Calculated properties

* NbMo (Pm-3m): r²SCAN, from the Fermi surface average plasma frequency 8.41 eV
* YRhSi2 (Cmcm): r²SCAN+rVV10, from the Fermi surface average plasma frequency 5.16 eV
* MnFeNi6 (Fm-3m): r²SCAN, from the Fermi surface average plasma frequency 5.98 eV
* Rb6Ba2Pd (P-3m1): r²SCAN+rVV10, from the Fermi surface average plasma frequency 3.17 eV
* LiIrSn4 (I4/mcm): r²SCAN+rVV10, from the Fermi surface average plasma frequency 2.58 eV
* Hf2Sb3 (P4/nmm): r²SCAN+rVV10, from the Fermi surface average plasma frequency 3.62 eV
* RhTe2 (Pnma): PBEsol, from the Fermi surface average plasma frequency 2.33 eV
* W3IrC2 (P-6m2): r²SCAN, from the Fermi surface average plasma frequency 4.07 eV
* TlSbAsO6 (P312): r²SCAN+rVV10, from the Fermi surface average plasma frequency 2.72 eV
* Au5CdSi (Cm): r²SCAN, from the Fermi surface average plasma frequency 5.73 eV
* Ta3Nb3Te8 (P-6): r²SCAN, from the Fermi surface average plasma frequency 1.79 eV
* MgAl7O (P4/nmm): r²SCAN, from the Fermi surface average plasma frequency 8.61 eV
* Os4Al7Ge (P4mm): r²SCAN, from the Fermi surface average plasma frequency 2.61 eV
* moncheite (PtTe2): r²SCAN+D4, from the Fermi surface average plasma frequency 3.99 eV [measured: plasma energy 3.43 eV (in the basal plane, 10 K, Drude-Lorentz fit to infrared conductivity)]
* Cu3Ge18O32 (Cm): r²SCAN, from the Fermi surface average plasma frequency 1.89 eV
* SnSb4As3 (R3m): r²SCAN, from the Fermi surface average plasma frequency 3.24 eV
* HfAl2Si (I4/mmm): r²SCAN, from the Fermi surface average plasma frequency 5.29 eV
* Mo2O (I41/amd): r²SCAN, from the Fermi surface average plasma frequency 4.83 eV
* LiTi8C7O2 (P-3m1): r²SCAN, from the Fermi surface average plasma frequency 2.84 eV
* Cs6NiAs2 (Cmcm): r²SCAN, from the Fermi surface average plasma frequency 1.76 eV
* ScZr5Ni3 (Fmmm): r²SCAN, from the Fermi surface average plasma frequency 2.27 eV
* Zr6CoSn2 (P-62m): r²SCAN, from the Fermi surface average plasma frequency 3.76 eV
* WC-type HfS: r²SCAN, from the Fermi surface average plasma frequency 1.03 eV
* Y3As2Se (Immm): r²SCAN, from the Fermi surface average plasma frequency 4.14 eV